Calculated properties

DD-r2SCANH gives Sc₃RbK₂Te₆ (Cm, no. 8) a computed band gap of 1.99 eV.
r²SCAN predicts that Ga3Al2N4P (Cm) has a shortest distance from P to its first shell of neighbours of 2.237 Å and a longest distance from P to its first shell of neighbours of 2.275 Å.
r²SCAN predicts that bismuth oxysulfide (Fmmm, no. 69) has a highest zone-centre vibration of the computed cell of 507.1 cm⁻¹.
GGA-PBEsol gives ordered Mg₀.₄Zn₀.₆Se₀.₆Te₀.₂S₀.₂ (Cm, no. 8) (remark: doubtful) a hole mass (harmonic mean over directions) of 0.586 m_e.
HSE gives YCo2BSi (I4mm) a formation energy of -0.46 eV per atom.
r²SCAN gives SrCa5P3At3 (Cm) (at 6 GPa) a lowest optical phonon at the zone centre (negative if imaginary) of 64.23 cm⁻¹, a mean electronic relative permittivity of 6.167 and a long-wavelength refractive index (mean over directions) of 2.483.
vdW-DF3-opt1 predicts that In₂Ni (Fm3̄m, no. 225) has a volume of 19.2 Å³ per atom.
r²SCAN gives GaCo₄Y (F4̄3m, no. 216) (uniaxially strained by -3% along [001], zero transverse strain) a mean distance to the nearest neighbour of 2.548 Å, a shortest distance from Co to its first shell of neighbours of 2.416 Å and a longest distance from Co to its first shell of neighbours of 2.466 Å.
r2SCAN+SOC gives silver gallium telluride (R3m, no. 160) a density of states within about 0.2 eV of the Fermi level of 0.189 states/eV per atom and a mean Fermi velocity of 2.956 10⁵ m/s.
HSE gives CrVTa₁₀ (C2/m, no. 12) a volume of 17.2 Å³ per atom.
HSE06+D3(BJ) gives KSnFI2 (P21/m) (+3% biaxial strain in the (001) plane, other dimensions held) a lowest optical phonon at the zone centre (negative if imaginary) of 35.19 cm⁻¹.
WC gives CoTi₂S₃ (P6₃22, no. 182) (remark: not the ground state) a net magnetic moment of 0.46 μB per atom.
r²SCAN predicts that GaZnLa (P4/nmm, no. 129) has a resistivity from phonons at 300 K (in the basal plane) of 28.59 μΩ cm, a resistivity from phonons at 300 K (along c) of 114.8 μΩ cm, an electron-phonon coupling constant λ of 0.323 and an electrons' mean free path at 300 K of 7.341 nm.
PET-MAD-S 1.6 (machine-learned potential) predicts that In₃BAs₃Sb (Pm, no. 6) has a shear modulus (Hill average) of 25.19 GPa, a Young's modulus (Hill average) of 65.89 GPa, a Poisson's ratio (Hill average) of 0.308, a Vickers hardness (empirical estimate) of 3.804 GPa, a longitudinal speed of sound in a polycrystal of 3.999 km/s and a transverse speed of sound in a polycrystal of 2.108 km/s.
PBEsol on HSE06 bands + spin-orbit coupling predicts that tungstenite (tungsten disulphide) (P6₃/mmc, no. 194) (at a pressure of 3 GPa) has an electron mobility at 300 K (mean over directions) of 301.6 cm²/(V s), an electron mobility at 300 K (in the basal plane) of 294.1 cm²/(V s), an electron mobility at 300 K (along c) of 316.6 cm²/(V s), a hole mobility at 300 K (mean over directions) of 1346 cm²/(V s), a hole mobility at 300 K (in the basal plane) of 1636 cm²/(V s) and a hole mobility at 300 K (along c) of 766.6 cm²/(V s).
MACE-MPA-0 (machine-learned potential) gives TiSc₂SiC (P4/mmm, no. 123) (cell parameters taken from Sc₂TiGaC) (remark: without LO-TO splitting) a highest zone-center phonon frequency of 445 cm⁻¹.
PET-MAD-S 1.6 (machine-learned potential) predicts that Y2InGaN4 (Amm2) has a formation energy of -0.92 eV per atom.
MS2 gives Pd₂Ta (Immm, no. 71) (+3.6% biaxial strain parallel to (001)) a mean Fermi velocity of 4.768 10⁵ m/s.
MACE-MPA-0 (machine-learned potential) gives silver aluminium selenide (P4₂/m, no. 84) a volume of 32.1 Å³ per atom. Experiment gives AgAlSe2 (I-42d) a volume of 23.83 Å³/atom (diffraction).
revTPSS predicts that Ni₂HfSi₂ (I4/mmm, no. 139) (uniaxially strained by +2% along [001], zero transverse strain) has a density of states within about 0.2 eV of the Fermi level of 0.567 states/eV per atom, an energy relative to the unstrained cell of 4.618 meV/atom and a uniaxial stress, positive in tension of 5.761 GPa.
PET-MAD-S 1.6 (machine-learned potential) predicts that SrCaCl4 (P4/nmm) (2 + 2 superlattice) has a bulk modulus of 42 GPa.
GGA-PBEsol predicts that CaMg5Se6 (C2/m) (at 8 GPa) has a static dielectric constant of 12.9.
PET-OMat-S (machine-learned potential) gives SnNi (P6₃/mmc, no. 194) a lowest optical phonon at the zone centre (negative if imaginary) of 130.9 cm⁻¹.
SOGGA predicts that CsNa2Sb (Fm-3m) has a mean electron effective mass of 0.26 electron masses.
N12 gives ZnRbAs (P4/nmm, no. 129) a formation energy of -0.31 eV per atom.
rSCAN predicts that CuNiP (F-43m) has a density of states within about 0.2 eV of the Fermi level of 0.549 states/eV per atom and a mean Fermi velocity of 6.736 10⁵ m/s.
LC-ωPBE predicts that ReK₂RbO₄ (I4̄, no. 82) (+1.6% biaxial strain parallel to (001)) has a computed band gap of 9.20 eV.
GGA-PBEsol predicts that Zn₂Pd₂MgBa (P3̄m1, no. 164) has a density of states within about 0.2 eV of the Fermi level of 0.420 states/eV per atom.
AM05 predicts that NiAs-type MgTe (P63/mmc) has a volume of 25.9 Å³ per atom. Experiment gives MgTe (P63mc) a volume of 32.42 Å³/atom (diffraction).
GGA-PBEsol gives Al₆PtSi₂ (P6̄2m, no. 189) a bulk modulus of 105 GPa.
HSE12s gives Al₉CuAg₂ (P3̄m1, no. 164) (remark: without LO-TO splitting) a highest zone-center phonon frequency of 315 cm⁻¹.
PBEsol on HSE06 bands + spin-orbit coupling gives half-Heusler lithium zinc arsenide (F4̄3m, no. 216) an electron mobility at 300 K (mean over directions) of 790.5 cm²/(V s) and a hole mobility at 300 K (mean over directions) of 203.8 cm²/(V s). In experiments on LiZnAs (F-43m), the electron mobility is 4.8 cm²/(V s) and the hole mobility is 30 cm²/(V s) (1e+17 carriers per cm³, 295 K, Hall mobility, Hall effect).